We ran LDA on rhombohedral Pb1 Sb2 Si1 in R3m, #160 (P = 2 GPa) (remark: doubtful: the k-mesh, or the interpolation on it, may be too coarse) and found that its DOS within ~0.2 eV of EF is 0.355 states/eV per atom. When monoclinic cobalt phosphorus trisulfide (CoPS3) in C2/m, #12 is calculated with LDA, the DOS within ~0.2 eV of EF is 0.626 states/eV per atom and the largest on-site spin moment is 0.000 Bohr magnetons. As measured, it has an ordered moment of 3.36 μB (for Co, at 4 K, by neutron diffraction, on a single crystal). When orthorhombic Hg2 Mg1 Se3 in Immm, #71 (at the lattice parameters of MgCd2Se3) is calculated with PBEsol, the DOS within ~0.2 eV of EF is 0.345 states/eV per atom. When orthorhombic Ag3 Au1 Cu2 Sn2 in Amm2, #38 ((001) biaxial strain, ε = -2.25%) is calculated with rSCAN, the DOS within ~0.2 eV of EF is 0.251 states/eV per atom and the average of the two in-plane principal stresses (tension taken as positive) is -2.316 GPa. We ran PBEsol on hexagonal ordered Ba0.5Ca0.5VO3 in P-6m2, #187 (remark: doubtful) and found that its DOS within ~0.2 eV of EF is 0.477 states/eV per atom and its degree of spin polarisation around EF is 78.20 %. We ran PBEsol on tetragonal O2 Ru1 S1 Sr1 in P4/mmm, #123 and found that its DOS within ~0.2 eV of EF is 0.668 states/eV per atom and its degree of spin polarisation around EF is 10.47 %. When CsCl-type AgZn (+2.25% shear deformation between [001] and [110]) is calculated with PBEsol, the DOS within ~0.2 eV of EF is 0.239 states/eV per atom, the average band velocity magnitude at EF is 14.22 10⁵ m/s, the E(ε) − E(0) is 1.072 meV/atom and the σ_shear is 1.335 GPa. When C40 tantalum digermanide (+1.5% [0001] uniaxial strain) is calculated with optB88-vdW, the DOS within ~0.2 eV of EF is 0.392 states/eV per atom and the uniaxial stress (+ tensile, − compressive) is 4.708 GPa. When trigonal Mo1 N2 Ti1 in P-3m1, #164 (P = 10 GPa) is calculated with PBEsol, the DOS within ~0.2 eV of EF is 0.251 states/eV per atom. When tetragonal Li1 Ni1 P1 in P4/nmm, #129 (at the lattice parameters of LiBeP) is calculated with rSCAN, the DOS within ~0.2 eV of EF is 0.688 states/eV per atom. We ran LDA (VWN) on orthorhombic Ni1 Pt1 Si2 in Pmn2_1, #31 (at the lattice parameters of PtPdSi2) and found that its DOS within ~0.2 eV of EF is 0.327 states/eV per atom. When rhombohedral Au1 Cu1 O2 in R-3m, #166 is calculated with AM05, the DOS within ~0.2 eV of EF is 0.478 states/eV per atom and the average band velocity magnitude at EF is 3.292 10⁵ m/s. We ran PBEsol on a freestanding sheet of titanium tribromide (TiBr3) (εxx = +1.5%, other strain components zero, x ∥ shortest lattice vector) and found that its DOS within ~0.2 eV of EF is 0.577 states/eV per atom, its degree of spin polarisation around EF is 99.90 %, its largest on-site spin moment is 0.782 Bohr magnetons, its E(ε) − E(0) is 0.890 meV/atom and its uniaxial stress as force per unit width (positive for tension) is 0.418 N/m. We ran r2SCAN on Mo in Im-3m and found that its DOS within ~0.2 eV of EF is 0.560 states/eV per atom, its average band velocity magnitude at EF is 8.275 10⁵ m/s, its Voigt–Reuss–Hill shear modulus is 122.6 GPa, its isotropic Young's modulus in the Voigt–Reuss–Hill (VRH) scheme is 319.9 GPa, its elastic stiffness coefficient c11 is 488.4 GPa and its elastic stiffness coefficient c12 is 165.4 GPa. In experiments on it, the shear modulus is 125 GPa (bcc, polycrystal), the Young's modulus is 325 GPa (293 K), the C11 is 460 GPa (bcc, single crystal, 298 K) and the C12 is 176 GPa (bcc, single crystal, 298 K). We ran TPSS on tetragonal sodium cuprate(III) (NaCuO2) in P4/mmm, #123 and found that its DOS within ~0.2 eV of EF is 0.811 states/eV per atom and its average band velocity magnitude at EF is 2.614 10⁵ m/s. When SrCuSb in P63/mmc is calculated with PBEsol, the DOS within ~0.2 eV of EF is 0.084 states/eV per atom. When hexagonal Ag1 In1 Sn2 in P-6m2, #187 is calculated with r²SCAN+rVV10 (remark: doubtful), the DOS within ~0.2 eV of EF is 0.411 states/eV per atom. We ran RPBE on trigonal Al2 Cu1 in P-3m1, #164 ((0001) biaxial strain, ε = +1.2%) and found that its DOS within ~0.2 eV of EF is 0.238 states/eV per atom and its average band velocity magnitude at EF is 10.22 10⁵ m/s. When monoclinic Hf1 Pt1 Te4 in P2/m, #10 is calculated with PBE, the DOS within ~0.2 eV of EF is 0.361 states/eV per atom. We ran rSCAN on tetragonal Al1 Cu1 La2 in P4/mmm, #123 and found that its DOS within ~0.2 eV of EF is 0.789 states/eV per atom and its average band velocity magnitude at EF is 3.533 10⁵ m/s. When cubic Fe2 Hf1 in Fd-3m, #227 is calculated with r2SCAN, the DOS within ~0.2 eV of EF is 0.472 states/eV per atom, the degree of spin polarisation around EF is -3.83 % and the largest on-site spin moment is 2.458 Bohr magnetons. We ran rev-vdW-DF2 on trigonal ordered TiS0.5SeTe0.5 in P3m1, #156 ((0001) biaxial strain, ε = +3%) (remark: doubtful) and found that its DOS within ~0.2 eV of EF is 0.522 states/eV per atom. We ran LDA on cubic indium suboxide (In2O) in Pn-3m, #224 and found that its DOS within ~0.2 eV of EF is 0.592 states/eV per atom. When monoclinic ordered Zr0.5Ti0.5CoSi2 in Pm, #6 ((100) biaxial strain, ε = +1%) is calculated with PBE, the DOS within ~0.2 eV of EF is 0.518 states/eV per atom. When L11 PtPd in R-3m is calculated with r2SCAN, the DOS within ~0.2 eV of EF is 1.772 states/eV per atom and the average band velocity magnitude at EF is 3.515 10⁵ m/s. When trigonal Mo1 S2 Ta1 Te2 in P3m1, #156 (P = 1 GPa) is calculated with rev-vdW-DF2, the DOS within ~0.2 eV of EF is 0.601 states/eV per atom. When hexagonal Sc1 Zn5 in P6/mmm, #191 is calculated with PBEsol, the DOS within ~0.2 eV of EF is 0.384 states/eV per atom. We ran LDA on tetragonal H2 Hf2 Pd1 in I4/mmm, #139 ((001) biaxial strain, ε = +3%) and found that its DOS within ~0.2 eV of EF is 0.680 states/eV per atom. We ran r2SCAN on tetragonal Co1 O6 Ru1 Sb2 in P4mm, #99 (P = 1 GPa) and found that its DOS within ~0.2 eV of EF is 0.484 states/eV per atom, its degree of spin polarisation around EF is -58.76 % and its largest on-site spin moment is 2.784 Bohr magnetons. When hexagonal Ag1 Au2 Sn1 in P-6m2, #187 ((0001) biaxial strain, ε = +1.6%) is calculated with BLYP, the DOS within ~0.2 eV of EF is 0.506 states/eV per atom, the average band velocity magnitude at EF is 7.127 10⁵ m/s, the E(ε) − E(0) is 1.625 meV/atom and the average of the two in-plane principal stresses (tension taken as positive) is 0.798 GPa. We ran PBE on MoNiCu in P3m1 (on the lattice of CoNiCu) and found that its DOS within ~0.2 eV of EF is 0.926 states/eV per atom and its average band velocity magnitude at EF is 4.515 10⁵ m/s. We ran RPBE on tetragonal Br3 Mg2 Pb1 Sb1 in P4/mmm, #123 and found that its DOS within ~0.2 eV of EF is 0.121 states/eV per atom.